Simulation summary

UO3 in Cmcm by r2SCAN+rVV10 → volume per atom 19.7 Å³ per atom [experiment: UO3 (Pm-3m): volume = 18.06 Å³/atom (diffraction)]
K2CaZnF6 in Fm-3m by r2SCAN → ΔEf -3.27 eV atom⁻¹
RbTiBr3 in P63/mmc by r2SCAN+rVV10 → ΔEf -1.66 eV atom⁻¹
Ni5Al4Si6 in I4/mmm by r2SCAN → ΔEf -0.47 eV atom⁻¹
ZnPtO3 in R3c by vdW-DF-cx → magnetic moment 0.00 μB/atom
LaLu3O6 in R-3 by r2SCANh → magnetic moment 0.00 μB/atom
Li2BeCl4 in I-4 by PBE → magnetic moment 0.00 μB/atom
Na2OsTaO6 in P21/c by r2SCAN+rVV10 → computed band gap 0.00 eV